* Ba2YTaS6 in Fm-3m, at 4 GPa: DFT (PBE) V/N 24.8 Å^3/atom
* BiSeCl in Pnma, +2.25% shear strain between [010] and [001]: HSE06@PBE calculated energy gap 2.31 eV
* Ni3Cu3Sn2 in Pm, +3% shear strain between [010] and [001]: DFT (PBEsol) mean nearest-neighbor separation 2.549 Å, d_min(Sn–first shell) 2.589 Å, d_max from Sn to its first coordination shell 2.735 Å
* rutile TiO2 in P42/mnm, +1.5% biaxial strain in the (100) plane: DFT (PBE) lattice constant c 3.008 Å, ρ 4.103 g/cm3, mean nearest-neighbor separation 1.972 Å, d_min(O–first shell) 1.972 Å, d_max from O to its first coordination shell 2.005 Å, (100) out-of-plane strain -1.811 %; vs observed: unstrained TiO2 (rutile, P42/mnm): a = 4.58, c = 2.95 Å, density 4.26 g/cm³ (specific gravity)
* Ca2FeTaO6 in P4/mmm: DFT (PBE) V/N 12.3 Å^3/atom
* LiPbAlBi2 in Pmmm: PET-OMAD-S (machine-learned potential) (remark: doubtful: it relaxed to a cell whose proportions differ from the given one's by over 8%; without LO-TO splitting) highest phonon wavenumber at q = 0 (without LO–TO splitting) 312 cm^-1
* WS3 in I4/mcm, at 3 GPa: MACE-MPA-0 (machine-learned potential) (remark: doubtful: it includes the strain energy of another functional's geometry) enthalpy difference with respect to the P4/nmm structure -195.7 meV per atom
* BVO4 in I-4, at 6 GPa: MS2 me* 2.81 m_e
* half-Heusler TaFeSb, +1.5% uniaxial strain along [110]: LDA+SOC (remark: doubtful) me* 0.35 m_e
* SrGeTeSe6 in P312: DFT (LDA) (remark: doubtful: it includes the strain energy of another functional's geometry) formation energy from the elements -0.27 eV atom⁻¹
* rock-salt KBr in Fm-3m: BLYP V/N 39.6 Å^3/atom; vs observed: volume 35.69 Å³/atom (diffraction)
* TaHf2WO8 in Cmm2: DFT (PBE) DOS near EF (about ±0.4 eV) 0.529 states/eV per atom